DFT results

* orthorhombic Li₅PS₄Cl₂ (No. 38), -0.5% biaxial strain parallel to (001): r²SCAN length of lattice vector a 7.128 Å, cell parameter along the b axis 10.32 Å, unit-cell edge length c 5.965 Å, mass density 2.005 g cm⁻³, nearest-neighbor distance averaged over all atoms 2.216 Å, shortest S–neighbor distance in the first coordination shell 2.048 Å
* periclase (MgO), -1.5% axial strain in the [110] direction: HSE calculated smallest direct gap 6.252 eV [observed: unstrained MgO (cubic, Fm-3m): band gap = 7.5 eV]
* In2GaAlN4 (P3m1), P3m1 order with 20% unlike pairs: PET-OMat-S (machine-learned potential) energy relative to the P3m1 ordering with 40% unlike pairs 3.548 meV atom⁻¹
* orthorhombic Pb₂LaTaO₆ (No. 25), at 1.5 GPa: GGA-PBEsol (remark: doubtful) hole effective mass (harmonic mean over directions) 0.828 m_0
* zincblende AlAs: HSE06@PBE calculated smallest direct gap 2.769 eV [observed: smallest direct gap = 3.13 eV]
* trigonal ordered Ga₀.₅Al₀.₅P (No. 156): GGA-PBE atomic volume 21 Å3/atom
* Pd5NiGe3 (Amm2): TPSS atomic volume 14 Å3/atom
* trigonal Sc₂AlN₃ (No. 164): GGA-PBE atomic volume 10 Å3/atom
* trigonal CdSiN₂ (No. 156), at the lattice parameters of ZnSiN₂: GGA-PBEsol calculated smallest direct gap 0.233 eV
* trigonal AlB₅N₄P₂ (No. 156): GFN1-xTB (tight binding) atomic volume 11 Å3/atom
* orthorhombic WAg (No. 51): SevenNet-l3i5 (machine-learned potential) formation energy from the elements 0.7 eV atom⁻¹
* tetragonal InTe (No. 140), at 8 GPa: SevenNet-l3i5 (machine-learned potential) atomic volume 27 Å3/atom [observed: InTe (Fm-3m) at ambient pressure: volume = 29.22 Å³/atom (diffraction)]
* rhombohedral ScInGa₂O₆ (No. 146), +0.75% biaxial strain parallel to (0001): GGA-PBEsol length of lattice vector a 5.225 Å, unit-cell edge length c 13.91 Å, mass density 5.985 g cm⁻³, nearest-neighbor distance averaged over all atoms 1.984 Å, shortest Sc–neighbor distance in the first coordination shell 2.051 Å, distance from Sc to its farthest first-shell neighbor 2.191 Å
* rhombohedral BiIn₃O₆ (No. 146), (112̄0) biaxial strain, ε∥ = +2%, ε⊥ = 0: GGA-PBEsol nearest-neighbor distance averaged over all atoms 2.186 Å, shortest O–neighbor distance in the first coordination shell 2.143 Å, distance from O to its farthest first-shell neighbor 2.458 Å
* trigonal YInAlN₃ (No. 156): r²SCAN atomic volume 12 Å3/atom
* α-quartz SiO₂, -3.6% uniaxial deformation along [0001], cell otherwise fixed: PBE+D3 E_strain 6.066 meV atom⁻¹, axial stress under uniaxial loading (tensile positive) -4.516 GPa
* tetragonal Pb₄C₃Ge (No. 115), +1% biaxial strain parallel to (001): r²SCAN mean density of states in a window of roughly ±0.2 eV centred on EF 0.189 states/eV per atom, average in-plane normal stress (+ tensile, − compressive) 0.983 GPa
* trigonal Co₂NiCu₂ (No. 156): WC (remark: doubtful) mean density of states in a window of roughly ±0.2 eV centred on EF 1.405 states/eV per atom, spin polarization ratio near the Fermi energy 16.76 %, maximum local spin moment 1.663 Bohr magnetons
* monoclinic Zr₂GaSi₃ (No. 12): PET-OMat-S (machine-learned potential) (remark: without LO-TO splitting) highest optical phonon frequency at Γ 403 cm-1
* SnSe2 (Fd-3m), on the lattice of SnS2: GGA-PBEsol (remark: doubtful) mean density of states in a window of roughly ±0.4 eV centred on EF 0.222 states/eV per atom
* orthorhombic PbBr₂ (No. 62), -1% axial strain in the [100] direction: rev-vdW-DF2 E_strain 0.265 meV atom⁻¹, axial stress under uniaxial loading (tensile positive) -0.201 GPa
* cubic Gd₆Pt₁₃Al₄ (No. 229): PBE+U net magnetization 1.9 Bohr magnetons per atom
* Heusler TaRu₂Al, at 10 GPa: GGA-PBE (remark: without LO-TO splitting) highest optical phonon frequency at Γ 316 cm-1
* Fe2IrPd (P4/mmm), +0.8% biaxial strain in the (001) plane: revPBE net magnetization 0.0 Bohr magnetons per atom